DFT results

| Formula | Symmetry | measured | Functional | Remark | Result |
|---|---|---|---|---|---|
| Ca2Lu2S5 | Amm2 | - | r²SCAN+rVV10 | - | volume 23 Å^3/atom |
| LuAuSe2 | Pnma | - | HSE06 hybrid DFT | - | calculated direct band gap 2.42 eV |
| Y3Bi5Se12 | Pm | - | r²SCAN+rVV10 | - | net spin moment 0.0 μB/atom |
| BeAlBO4 | I212121 | - | HSE06 hybrid DFT | - | calculated band gap 7.9 eV |
| Cs3LuCl6 | P21/c | - | HSE06 hybrid DFT | - | net spin moment 0.0 μB/atom |
| HfRuSi | Ima2 | - | DFT (PBE) | - | crystallographic density Dx 10.83 g/cc; signed distance to the hull of all other phases (positive above) -122 meV atom⁻¹; cohesive energy of the solid 6.84 eV per atom; DOS(EF) 0.38 per eV per atom |
| KNa2CuO2 | I4mm | - | r2SCAN meta-GGA | - | volume 17 Å^3/atom |
| SiH4 | P21/c | - | r²SCAN+D4 | - | crystallographic density Dx 0.85 g/cc; signed distance to the hull of all other phases (positive above) 1 meV atom⁻¹ |
| Ni2FeS4 | Fd-3m | density 4.725 g/cm³ (violarite, spinel type, 298 K, X-ray diffraction) | r2SCAN meta-GGA | - | crystallographic density Dx 4.47 g/cc; signed distance to the hull of all other phases (positive above) -16 meV atom⁻¹; cohesive energy of the solid 4.20 eV per atom; DOS(EF) 0.45 per eV per atom |
| Th6MgZnC2 | Fm-3m | - | r2SCAN meta-GGA | - | formation energy from the elements -0.2 eV per atom |
| USbN | P4/nmm | - | r²SCAN+rVV10 | - | formation energy from the elements -1.2 eV per atom |
| BeWN2 | R3m | - | r2SCAN meta-GGA | - | volume 9 Å^3/atom |
| CsLaTiO4 | P4/nmm | - | HSE06 hybrid DFT | - | formation energy from the elements -3.0 eV per atom |
| Ca2MgSi2O7 | P-1 | Ca2MgSi2O7 (P-421m): optical gap 7.0 eV (roughly, between 10 K and room temperature, from the excitation spectra of Eu²⁺) | HSE06 hybrid DFT | - | calculated band gap 6.7 eV |
| RbBaGdH6 | P-6 | - | r2SCAN meta-GGA | - | net spin moment 0.0 μB/atom |
| MnPdF6 | P-31c | - | r²SCAN+U | - | crystallographic density Dx 4.61 g/cc; signed distance to the hull of all other phases (positive above) 51 meV atom⁻¹ |
| CaMg3Te4 | I-42m | - | HSEsol | - | calculated direct band gap 3.27 eV; calculated electronic band gap Eg with SOC included 3.00 eV; crystallographic density Dx 3.65 g/cc; signed distance to the hull of all other phases (positive above) 94 meV atom⁻¹ |
| KLi2AlF6 | P6322 | - | r2SCAN meta-GGA | - | volume 13 Å^3/atom |
| Ba4SnI5 | C2/m | - | r²SCAN+rVV10 | - | mass of iodine liberated in step 1 relative to initial sample mass 9.7 % |
| CaPbBr4 | C2/m | - | r²SCAN+rVV10 | - | exfoliation energy 10.1 meV Å⁻²; single-layer E_vac − E_VBM (E_vac − EF for a metal) 7.20 eV; areal magnetization of an isolated monolayer 0 μB per nm²; calculated difference between the minimum direct gap and the fundamental band gap of the freestanding monolayer 0.28 eV; calculated ΔEg (free-standing 1L − bulk) 0.31 eV |
| Ga9Pb2Bi9 | R3m | - | r2SCAN meta-GGA | - | formation energy from the elements 0.0 eV per atom |
| Hf2Mn3Fe | P63/mmc | - | r2SCAN meta-GGA | - | crystallographic density Dx 10.43 g/cc; cohesive energy of the solid 4.65 eV per atom; DOS(EF) 0.688 per eV per atom |
| ordered VSe0.25S1.75 | P63mc | - | r²SCAN+rVV10 | - | K0 48 GPa |
| RuV2O6 | P42/mnm | - | r²SCAN+U | - | crystallographic density Dx 5.46 g/cc; signed distance to the hull of all other phases (positive above) 19 meV atom⁻¹ |
| CaSmCrO4 | Cmc21 | - | r²SCAN+U | - | crystallographic density Dx 5.92 g/cc; signed distance to the hull of all other phases (positive above) 44 meV atom⁻¹ |
| ZrHg | P4/mmm | volume 20.65 Å³/atom (diffraction) | r2SCAN meta-GGA | - | volume 21 Å^3/atom |
| Y2Ni3Ge3Si2 | C2 | - | r2SCAN meta-GGA | - | crystallographic density Dx 6.62 g/cc; signed distance to the hull of all other phases (positive above) 39 meV atom⁻¹; cohesive energy of the solid 5.02 eV per atom; DOS(EF) 0.24 per eV per atom |
| K2CuAuBr6 | P21/c | - | r2SCAN meta-GGA | - | volume 31 Å^3/atom |
| Fe2WO6 | P42/mnm | - | DFT (PBE) | - | calculated band gap 0.6 eV |
| La4Cu2O4Se3 | R-3m | - | r²SCAN+rVV10 | - | calculated band gap 1.4 eV |
| Y2MnCrO6 | P21/c | - | r2SCAN meta-GGA | the magnetic order is undecided | site magnetic moment (max.) 3.21 Bohr magnetons; saturation magnetization 0.00 T; energy advantage of parallel spin alignment over the best alternative arrangement -13 meV per magnetic atom |
| tetragonal RbCrF3 perovskite | I4/mcm | - | r²SCAN+U | - | crystallographic density Dx 4.21 g/cc |